Calculated properties

Within HSE06+D3, Na3BP2 in P21/c is found to have a calculated bandgap of 2.7 eV.
Experimentally, AgGaO2 (Pna21) has a volume of 13.59 Å³/atom (293 K, diffraction). Within r2SCAN+rVV10, α-AgGaO2 in R-3m is found to have a cell volume per atom of 12 Å³ per atom.
Ca₂H₄Ru in No. 63 was studied in r²SCAN, where its ΔEf equals -0.6 eV atom⁻¹.
Fe₁₃Ge₃ in No. 221 was studied in r²SCAN (remark: not an altermagnet), where its transport spin polarization for the optimal current direction equals 0.00 %, its max. AM spin splitting equals 0.00 eV and its average altermagnetic (AM) splitting of opposite-spin bands equals 0.000 eV.
ordered NiSn₀.₅Ge₀.₅ in No. 57 was studied in r²SCAN, where its shear modulus G equals 47 GPa and its tensile modulus equals 125 GPa.
Within HSE, F₅GaMg in No. 20 is found to have a calculated minimum direct energy gap of 8.51 eV and a calculated fundamental gap including spin–orbit effects of 8.40 eV.
Within PBEsol+DMFT at 600 K with a fixed double counting, Co₈CuZr₃ in No. 160 is found to have a DMFT magnetic-ion character of the band-edge states (lesser of the two edge values, 0 if there is no gap or a broad band defines it) of 0.00 %.
BaO₆Pd₃ in No. 65 (no spin) was studied in r²SCAN, where its ΔEf equals -1.0 eV atom⁻¹.
Within DFT-LDA, Fe₆Ga₆Nd in No. 71 (compare: mixture) (remark: 4f moments left out) is found to have a maximum local magnetic moment (LDA) of 1.72 Bohr magnetons.
Within r²SCAN, a (015)-oriented surface of B₄Mn₂Mo in No. 71 is found to have an E_surf of 2.2 J/m^2.
GeLi₂MnO₄ in No. 31 was studied in r2SCAN+U, where its volumetric mass density equals 3.83 g/cc and its formation energy with respect to competing phases equals -29 meV per atom.
Within HSE, BCLi in No. 194 is found to have a cell volume per atom of 8 Å³ per atom.
Within r²SCAN, K4Na2TeO6 in P21/c is found to have a net spin moment of 0.0 μB per atom.
In experiments on O3V2 (R-3c), the volume is 9.86 Å³/atom (diffraction). Within HSE, corundum-type O₃V₂ in No. 167 is found to have a cell volume per atom of 10 Å³ per atom.
B₂ReTi₂ in No. 127 was studied in PBEsol+DMFT at 600 K with a fixed double counting, paramagnetic, where its band gap of the paramagnetic state from DMFT equals 0.0 eV, its DMFT quasiparticle mass enhancement m*/mb equals 1.06, its linear specific-heat coefficient γ (DMFT, per f.u.) equals 2.6 mJ/(mol K²), its DMFT instantaneous local magnetic moment equals 1.549 Bohr magnetons and its DMFT persistent local moment equals 0.04 Bohr magnetons.
A (301)-oriented surface of orthorhombic LiMgN was studied in r²SCAN (remark: may be polar), where its E_surf equals 1.2 J/m^2.
Within a test of r2SCAN+U's magnetic order (no splitting calculated), O₈V₂W in No. 8 (remark: not an altermagnet) is found to have a HSE06 mean altermagnetic band splitting of 0.000 eV.
urea phase I (CH₄ON₂) was studied in derived from diffusion Monte Carlo on cohesion (with LDA's fixed nodes) and from the RPA on formation and cohesion (on r2SCAN's orbitals), where its cohesive-energy deficit in the random-phase approximation (RPA) equals 0.22 eV atom⁻¹.
K3BrCl2 in P-3m1 was studied in r²SCAN, where its net spin moment equals 0.0 μB per atom.
In experiments on FeB (Pnma), the bulk modulus is 248 GPa (powder, X-ray diffraction in a diamond anvil cell to 24 GPa). Within r²SCAN, FeB in Cmcm is found to have a compression modulus of 256 GPa.
Within the RPA on formation and cohesion (on r2SCAN's orbitals), Si₃Sr in No. 139 is found to have an E_coh (RPA) of 3.86 eV atom⁻¹ and a formation energy in the random phase approximation of -0.127 eV atom⁻¹.
half-Heusler GePtTi (start: r²SCAN) was studied in GW (G0W0 from r2SCAN), where its calculated bandgap equals 1.2 eV.
Cl₆Cs₂LiSc in No. 166 was studied in r²SCAN, where its ΔEf equals -2.4 eV atom⁻¹.
Within r²SCAN, Cu2CdGeTe3Se in Cm is found to have a volumetric mass density of 5.91 g/cc, a formation energy with respect to competing phases of 23 meV per atom and a crystal binding energy relative to isolated atoms of 3.03 eV atom⁻¹.